DFT results

When PoSe3 (Im-3m) (+2.25% biaxial strain in the (001) plane) is calculated with r²SCAN+SOC, the average DOS within approximately ±0.2 eV of the Fermi level is 0.541 states/eV per atom and the average vF is 10.78 10⁵ m/s.
When Ir7RhNi2 (P3m1) is calculated with WC, the average DOS within approximately ±0.2 eV of the Fermi level is 1.373 states/eV per atom.
When Hg2Mg3SeTe4 (R3m) (under biaxial strain of -1% in the (0001) plane) is calculated with r2SCAN meta-GGA, the reciprocal of the direction-averaged inverse hole effective mass is 0.237 mₑ, the strain energy Es is 1.579 meV per atom and the mean in-plane normal stress in the tension-positive convention is -0.763 GPa.
When Au2AgCuBa4O8 (I4/mmm) (under 10 GPa) is calculated with PBEsol+DMFT, the calculated band gap Eg is 0.00 eV.
When L12 Co3Ta is calculated with SevenNet-l3i5 (machine-learned potential), the cell volume per atom is 12.1 A^3/atom. When it is measured, the volume is 12.36 Å³/atom (diffraction).
When LiP2VS6 (P2/c) is calculated with PBEsol+DMFT (remark: not the ground state), the highest long-lived on-site d-electron moment in the paramagnetic (PM) phase is 1.849 μB, the largest instantaneous d-shell magnetic moment is 2.369 μB and the m*/m_band is 3.512.
We ran HSE06 hybrid DFT on Ti2KCsO12I2 (C2) (under biaxial strain of +2.4% in the (001) plane) and found that its cell volume per atom is 16.9 A^3/atom.
When SnDy4SiS2 (I-4m2) is calculated with DFT (PBEsol), the net magnetization is 2.39 μB/atom.
When Ni9PtFeMn (P4mm) (under biaxial strain of -2.4% in the (001) plane) is calculated with SevenNet-l3i5 (machine-learned potential), the strain energy Es is 10.15 meV per atom and the mean in-plane normal stress in the tension-positive convention is -6.206 GPa.
When Si5Ge3C2 (Cm) (at 6 GPa) is calculated with PET-MAD-S 1.6 (machine-learned potential), the cell volume per atom is 15.6 A^3/atom.
When AlBiO3 (R3m) is calculated with DFT (PBEsol), the reciprocal of the direction-averaged inverse hole effective mass is 1.382 mₑ and the median energy of optical transitions is 6.197 eV.
When W2Zr (P63/mmc) is calculated with HSE06 hybrid DFT, the average DOS within approximately ±0.4 eV of the Fermi level is 0.378 states/eV per atom, the Hill-averaged shear modulus GH is 96.86 GPa, the isotropic Young's modulus in the Voigt–Reuss–Hill (VRH) scheme is 254.7 GPa, the elastic modulus C11 is 380.5 GPa, the elastic modulus C12 is 157.2 GPa and the elastic modulus C13 is 156.5 GPa.
When Ga2In4PtLa (P4/mmm) (under biaxial strain of -1.5% in the (001) plane) is calculated with r2SCAN meta-GGA, the lattice parameter along the a axis is 4.523 Å, the lattice parameter c is 8.809 Å, the density ρ is 8.595 g/cm3, the ⟨dNN⟩ is 2.748 Å, the shortest Ga–neighbor distance in the first coordination shell is 2.402 Å and the maximum distance from Ga to its first-shell neighbors is 2.402 Å.
We ran PET-MAD-S 1.6 (machine-learned potential) on GeSi3C3Sn (P3m1) and found that its cell volume per atom is 14.0 A^3/atom.
We ran r2SCAN meta-GGA on Al6InSb7 (R3) and found that its cell volume per atom is 30.2 A^3/atom.
When SnHfCa2PN3 (Pm) is calculated with MACE-MPA-0 (machine-learned potential), the bulk modulus K is 92 GPa.
When GeS2 (I-42d) (+3% uniaxial strain along [001]) is calculated with HSE06+BSE, the exciton binding energy (lowest direct state) is 0.575 eV, the energy of the lowest optically active exciton is 3.283 eV and the BSE refractive index at 589 nm is 2.575. In the lab, unstrained GeS2 (amorphous) shows a refractive index of 2.2 (at 589 nm).
We ran DFT (PBEsol) on Au2KCsCl8 (C2) (under +4.5% shear between [010] and [001]) and found that its strain energy Es is 1.226 meV per atom and its shear component of the stress tensor is 0.296 GPa.
When CoAu4Cu3 (P3m1) is calculated with PET-OMat-S (machine-learned potential) (remark: without LO-TO splitting), the highest Γ-point phonon frequency is 225 cm^-1.
We ran DFT (PBEsol) on SnGeSeTe (R-3m) (R-3m atomic arrangement with 12% mixed pairs) and found that its average DOS within approximately ±0.4 eV of the Fermi level is 0.118 states/eV per atom and its energy relative to the R-3m ordering with 25% unlike pairs is 1.414 meV per atom.
When FeAu2In (Pmmm) is calculated with r2SCAN meta-GGA, the average DOS within approximately ±0.4 eV of the Fermi level is 0.506 states/eV per atom, the maximum phonon frequency at Γ (simulation cell) is 166.5 cm^-1, the maximum site-projected spin moment is 3.080 μB and the orbital moment m_orb of the most strongly magnetic element is 0.048 μB.
We ran PET-OMat-S (machine-learned potential) on AlCr8 (I4/mmm) and found that its elastic modulus C44 is 92.70 GPa, its Voigt-Reuss-Hill Poisson ratio ν_VRH is 0.257, its vL (polycrystal) is 6.744 km s⁻¹, its vt (polycrystal) is 3.857 km s⁻¹ and its θD from elastic constants is 559.9 K.
We ran MN15 on C14H16Cu2N8S4 (P-1) and found that its calculated band gap Eg is 3.48 eV.
We ran MS2 on a freestanding sheet of Ti2ZrHfSe8 (uniaxially strained in-plane by -0.5%, normal to a shortest lattice vector) and found that its CBM depth below vacuum is 5.34 eV.
We ran PBEsol+D3 on Cs3PSeS2 (Cm) (Cm order with 33% unlike pairs) and found that its effective mass of electrons is 0.63 mₑ.
We ran BEEF-vdW on Ga2In (I4/mmm) and found that its average DOS within approximately ±0.2 eV of the Fermi level is 0.448 states/eV per atom and its average vF is 12.24 10⁵ m/s.
When Co4Y2Si3P (P4mm) (opposite spins on successive (100) layers) is calculated with DFT (PBEsol), the cell volume per atom is 13.9 A^3/atom.
We ran MS2 on hafnium germanate (P-4m2) (remark: doubtful) and found that its reciprocal of the direction-averaged inverse hole effective mass is 1.553 mₑ.
We ran DFT (PBEsol) on ordered PtGe1.5Si0.5 (Aem2) and found that its cell volume per atom is 16.9 A^3/atom.
When BaPrAlO4 (Fmm2) is calculated with DFT (PBEsol), the net magnetization is 0.29 μB/atom.
We ran r²SCAN-L on NiIr3Si2 (Fmmm) (remark: doubtful: it includes the strain energy of another functional's geometry) and found that its energy per atom referenced to the P-4m2 atomic arrangement is 11.12 meV per atom.
We ran HSE06 hybrid DFT on Zn2Hg2MgSe5 (C2221) and found that its calculated smallest direct gap is 1.171 eV.